Calculated properties

Within a mean-field microkinetic model on rev-vdW-DF2 (worse than guessing on published processes), thermal ALD of Ru on Ru(0001) from Ru(dmpd)2, then CH3CH2I, then H2 (doses: 10 Pa for 2 s then 100 Pa for 10 s then 100 Pa for 10 s, with 5 s purges, dmpd: 2,4-dimethylpentadienyl) (remark: this model missed its lab check; the model has no sink for the precursor's carbon, so any that stays limits growth; self-limited growth, with solid C favoured) is found to have a net Ru growth per cycle (200 °C) of 0.23 atoms/nm², a net Ru growth per cycle (300 °C) of 0.50 atoms/nm² and a net Ru growth per cycle (400 °C) of 0.63 atoms/nm².
Within DD-PBE0 on HSE06 geometries, Ni on a lattice site in diamond cubic Si (space group Fd-3m, No. 227) (charge state -2, S = 1, approximately C_3v symmetry) is found to have a net spin on all the Ni atoms of 0.81 electrons and a net spin on all the Si atoms of 1.19 electrons.
The reaction Ir* + 2 HCl(g) + CO(g) → IrCl2(CO)(g) + H2(g) at the added Ir atom (originally bonded to 3 Ir) on Ir(111) with an adatom (1.59 nm² cell) was studied in RPBE//r²SCAN+rVV10 (remark: not checked against measurements; its electronic state is in doubt), where its overall reaction energy per atom removed equals -1.01 eV.
a free-standing (101) film of 6 cation layers cut from rutile (P42/mnm) SnO2 (with 1 HF taken up on each face per 27 Å² cell) was studied in r²SCAN+rVV10 (remark: not checked against measurements), where its mean bond length in cation layer 1 (counted from the surface, mean of both faces) equals 2.040 Å, its mean bond length in cation layer 2 (counted from the surface, mean of both faces) equals 2.061 Å and its mean bond length in cation layer 3 (counted from the surface, mean of both faces) equals 2.061 Å.
Within ωB97M-V//ωB97X-D3(BJ), the gas-phase dissociative electron attachment e⁻ + Ti(MeCp)Br3 → Ti(MeCp)Br2 + Br⁻ (remark: not checked against measurements) is found to have a thermochemical threshold energy at 0 K of -0.55 eV.
Within HSE06-D3(BJ)//r²SCAN+rVV10, the etch step (*O)2SiF2 + HCl(g) → (*O)SiClF2 + *OH (HCl breaking the Si-O back bond; once the site has reacted with 1 HF) on a-SiO2 with a free-OH surface coverage of 1.4 groups/nm² (site: Si, initial bonds: F 1.58 Å, F 1.58 Å, O 1.59 Å, O 1.60 Å, bond broken: 1.60 Å, cell area: 1.45 nm²) (remark: one patch of a glass that a learned potential made; one site of one small amorphous model; the surface is metastable, as it has a lower form) is found to have a calculated gap of the thin slab with its surface states (before the step) of 7.01 eV, a highest occupied level of the slab (before the step, relative to vacuum) of -9.08 eV, a lowest unoccupied level of the slab (before the step, relative to vacuum) of -2.07 eV, a calculated gap of the thin slab with its surface states (at the transition state) of 6.61 eV and a calculated gap of the thin slab with its surface states (with the products adsorbed) of 7.09 eV.
An inhibitor layer of butanethiol (bound by BuSH → C4H9S* + ½ H2) on bare Mo(110) (1.54 nm² cell) was studied in RPBE//r²SCAN+rVV10 (remark: r2SCAN+rVV10 missed its lab check on layers' densities and losses), where its saturation coverage (until sites run out or further molecules gain over 2.0 eV less than the first) equals 5.9 molecules per nm².
SiB3 (space group Imma, No. 74) was studied in RPBE//rev-vdW-DF2 (remark: on a k-mesh that can miss the band edges), where its calculated band gap equals 1.42 eV. Experiment gives SiB3 (Imma) a band gap of 2.0 eV (diffuse reflectance).
Within r²SCAN+rVV10//rev-vdW-DF2, AlCl3F(a) → AlCl2F(a) + Cl(a) on the Al-terminated (110) face of Al3Ti (remark: the same calculation in rev-vdW-DF2 missed its lab check) is found to have an activation barrier from the adsorbed reactant of 0.00 eV.
gaseous Ta(NEt)H3 (name: (ethylimido)trihydridotantalum) was studied in binary-encounter-Bethe (BEB) theory on Hartree-Fock orbitals with an ωB97M-V threshold (remark: not checked against measurements; Hartree-Fock's electronic state may differ from DFT's), where its peak total electron-impact ionization cross section equals 13.5 Å² and its electron energy at the peak of the ionization cross section equals 70 eV.
the gas-phase dissociative electron attachment e⁻ + AlMe2(OiPr) → AlMe(OiPr)⁻ + CH3 was studied in PBE0-D3(BJ)//ωB97X-D3(BJ) (remark: not checked against measurements), where its thermochemical threshold energy at 0 K equals 2.34 eV.
the aqueous acid–base equilibrium [Au(OH)3(H2O)] ⇌ H⁺ + [Au(OH)4]⁻ was studied in PBE0-D3(BJ)/SMD//B3LYP-D4 with 12 explicit outer waters (remark: the same calculation in ωB97M-V/SMD missed its lab check; the method's mean absolute error on like measurements is 2.2 log units), where its pKa at 25 °C equals 3.5.
GaN (wurtzite), Y content 33.3% of cation sites ((0001) layer, +3% biaxial strain, one quasi-random Ga32Y16N48 structure, lowest polarization-inversion path found with no constraint on the path, 48 formula units) was studied in HSE06 on r²SCAN+rVV10 geometries, where its calculated band gap (at the transition state) equals 2.44 eV.
Within DFT (r2SCAN), the Σ61 (954)[-111] symmetric tilt grain boundary in bcc Ta (remark: this method missed its lab check; may depend on the cell's size) is found to have a grain boundary energy of 0.803 J/m² and an excess volume per area of 0.05 Å.
Within HSE06 on r²SCAN geometries, an In atom (bonded to 6 O; 3.64 Å from the defect) at an O vacancy (charge 0; the missing O was bonded to 2 In and 1 Ga; nearest metals Ga at 1.6 Å, In at 1.9 Å, In at 2.4 Å, Ga at 3.0 Å and Ga at 3.4 Å) in amorphous InGaO_x (In/Ga = 1/2) (remark: such values missed their lab check, which had only other elements; a learned potential made the glass) is found to have a quadrupole coupling C_Q of ¹¹⁵In of 146 MHz.
Within a collision-limit estimate on r²SCAN-D4//PBE0-D3(BJ), the gas-phase reaction [BeI2]2 → 2 BeI2 (remark: not checked against measurements) is found to have a log10 of an upper bound on the high-pressure rate constant in s⁻¹ (200 °C) of 7.4, a log10 of an upper bound on the high-pressure rate constant in s⁻¹ (300 °C) of 9.2 and a log10 of an upper bound on the high-pressure rate constant in s⁻¹ (400 °C) of 10.5.
An O atom (bonded to 2 In and 1 Ga; 2.95 Å from the defect) at an O vacancy holding two H (charge 0; as two H on metals; the missing O was bonded to 2 In and 2 Zn; nearest metals Zn at 1.8 Å, Zn at 2.0 Å, In at 2.2 Å, Ga at 3.4 Å and Ga at 3.5 Å) in a-InGaZnO4 obtained at a quenching rate of 270 K ps⁻¹ was studied in LAK on r²SCAN geometries (remark: such values missed their lab check; a learned potential made the glass; includes a lasting rearrangement of the glass), where its quadrupole coupling C_Q of ¹⁷O equals 4.35 MHz.
Interstitial W in wurtzite AlN (charge state q = 0) was studied in hybrid DFT (HSE06) (remark: from a small supercell, whose images affect the defect strongly), where its distance from W to N (the 3 nearest N) equals 2.19 Å, its stretching force constant between W and N (the 3 nearest N) equals 14.5 eV/Å², its distance from W to Al (the 3 nearest Al) equals 2.28 Å, its stretching force constant between W and Al (the 3 nearest Al) equals 16.2 eV/Å², its distance from W to N (the 4th to 6th nearest N) equals 2.32 Å and its stretching force constant between W and N (the 4th to 6th nearest N) equals 6.2 eV/Å².
The band of the O-H stretch of OH bonded to Hf (one mode per cell) at the reacting site before the step OH* + aniline → NHPh* + H2O on OH-covered monoclinic HfO2(-111) (2.3 terminal OH nm⁻², 2.3 bridging OH nm⁻²) (simulation cell of 1.3 nm²) was studied in DFT (PBEsol) (remark: such values missed their lab check in r2SCAN+rVV10), where its harmonic wavenumber equals 3704 cm-1.
Within r²SCAN with half a core hole, a hydroxyl's O at interstitial H (charge +1) in a-InGaZnO (In:Ga:Zn = 10:1:1) (remark: such values missed their lab check; a learned potential made the glass; some sites aren't minima in HSE06; some sites include a lasting rearrangement of the glass) is found to have a scatter (1σ) of the shift of the centroid of the O K-edge absorption (over 15 sites) of 0.21 eV, a shift of the centroid of the O K-edge absorption (relative to the same atom without the defect, mean over the 4 sites where it's bonded to 2 In) of 1.62 eV, a shift of the centroid of the O K-edge absorption (relative to the same atom without the defect, mean over the 4 sites where it's bonded to 2 In and 1 Zn) of 1.37 eV and a shift of the centroid of the O K-edge absorption (relative to the same atom without the defect, mean over the 7 sites where it's bonded to 3 In) of 1.47 eV.
a substitutional chlorine impurity (Cl_O) in amorphous In-Ga-Zn-O of composition In:Ga:Zn = 1:2:1 (O site, original bond lengths 1.85 Å (Ga), 1.94 Å (Zn), 2.27 Å (In)) was studied in DFT (r2SCAN) (remark: a learned potential made the glass; not checked against measurements; one site in one model), where its reaction energy of filling the O vacancy (negative if favourable) (from ½Cl2, charge 0 when empty and +1 when filled, Fermi level at the conduction band minimum) equals -2.63 eV and its reaction energy of filling the O vacancy (negative if favourable) (from ½Cl2, charge +2 when empty and +1 when filled, Fermi level at the conduction band minimum) equals -3.37 eV.
Ta at the coincidence interface of Rh(111) with O-terminated α-quartz SiO2(0001) (one solute atom per 0.81 nm², matched at 13:4 surface cells, rotated by 13.9°, SiO2 strained by -1.5% and -1.5%) was studied in DFT (PBEsol) (remark: the same calculation in r2SCAN missed its lab check; an idealized interface, with no sites tried inside the SiO2; the fracture surfaces are metastable; the bare oxygen-rich face may have a lower form), where its Rice-Wang change in the work of separation per solute atom (negative if embrittling) (solute on the Rh fracture surface) equals 1.61 eV.
N on O's site in amorphous In-Ga-Zn oxide (In:Ga:Zn = 1:1:2) (at an O site originally bonded to Zn at 1.97 Å, Zn at 2.07 Å, In at 2.13 Å, In at 2.29 Å, Fermi level at the conduction band minimum, against ½N2 and ½O2) was studied in HISS (remark: a learned potential made the glass; not checked against measurements, and a related check on crystals missed; one site in one model), where its formation energy (charge +1) equals 6.42 eV and its formation energy (charge -1) equals 3.65 eV.
an isolated pair of neutral Na and Pb atoms (lowest electronic state found, relative to the separate atoms) was studied in scalar-relativistic r²SCAN (remark: not checked against measurements), where its interaction energy (0.25 Å apart) equals 8608.7 eV, its interaction energy (0.3 Å apart) equals 5539.1 eV, its interaction energy (0.35 Å apart) equals 3745.9 eV, its interaction energy (0.4 Å apart) equals 2629.3 eV, its interaction energy (0.45 Å apart) equals 1888.2 eV and its interaction energy (0.5 Å apart) equals 1377.6 eV.